Computed values

W (tungsten) in Fd-3m, cubic, +0.75% (001) biaxial strain by DFT (LDA) → atomic volume 16.2 A^3/atom; vs experiment: unstrained W (Im-3m): volume = 15.85 Å³/atom (diffraction)